Simulation summary

We ran GGA-PBEsol on GaAl2As2Sb (Imm2) (remark: doubtful) and found that its hole effective mass mh* harmonically averaged over directions is 0.165 m0.
We ran PET-OMat-S (machine-learned potential) on ordered Cd0.5Zn0.5Te (R-3m) and found that its formation enthalpy is -0.23 eV per atom.
When Sn4ZnS5 (I4/mmm) (at 4.5 GPa) is calculated with MS2, the computed VBM–CBM gap is 0.00 eV.
When ordered Ba0.5Ca0.5SnO3 (I-42m) is calculated with r²SCAN, the effective mass of electrons is 0.30 m0.
When a sheet of GeSe (on the lattice of GeS) is calculated with PET-OMAD-S (machine-learned potential), the softest optical mode frequency at q = 0 (negative if unstable) is 76.54 1/cm.
When ordered H2Mg0.5Zn0.5O2 (C2/m) is calculated with LDA+U, the computed minimum direct band gap is 4.024 eV.
When Ti2SiGe (C2/m) (+2.4% biaxial strain in the (001) plane) is calculated with GGA-PBE, the V/N is 15.8 Å³ per atom.
When TaCo2 (Fd-3m) is measured, the volume is 12.59 Å³/atom (diffraction). We ran GGA-PBE on C15 TaCo2 (Fd-3m) and found that its V/N is 12.6 Å³ per atom.
We ran r²SCAN on WMo2 (P-3m1) (-0.5% biaxial strain in the (0001) plane) and found that its out-of-plane strain ε⊥ for the (0001) orientation is 0.449 %.
We ran optB88-vdW on ordered Hf0.25Ti0.75O2 (C2/m) (+0.75% shear strain between [100] and [010]) and found that its hole effective mass mh* harmonically averaged over directions is 2.471 m0, its E(ε) − E(0) is 0.219 meV per atom and its stress in shear is 0.843 GPa.
When Ge2Y2Te5 (P-3m1) is calculated with rVV10, the hole effective mass mh* harmonically averaged over directions is 1.222 m0.
In the lab, HfC (Fm-3m) shows a shear modulus of 193 GPa (300 K). In the lab, HfC (rock salt, Fm-3m) shows a Young's modulus of 424 GPa. When zinc-blende HfC (F-43m) is calculated with PET-OMAD-S (machine-learned potential), the polycrystalline shear modulus in the Voigt-Reuss-Hill approximation is 42.56 GPa, the Hill-averaged Young's modulus is 117.2 GPa, the C11 is 196.1 GPa, the C12 is 139.3 GPa and the C44 is 55.84 GPa.
Experiment gives unstrained ErNi2Si2 (I4/mmm) a volume of 14.84 Å³/atom (295 K, diffraction). We ran CHGNet 0.3.0 (machine-learned potential) on ErNi2Si2 (I4/mmm) (+3% biaxial strain in the (100) plane) and found that its V/N is 15.0 Å³ per atom.
We ran GGA-PBE on MoN (P63/mmc) (on the lattice of NbN) and found that its C13 is 159.0 GPa, its C33 is 478.1 GPa and its C44 is 45.89 GPa.
We ran GGA-PBE on Cu7Zn (P2/m) and found that its V/N is 12.3 Å³ per atom.
We ran GGA-PBE on Co2Cu7P3 (P-3c1) and found that its V/N is 12.5 Å³ per atom.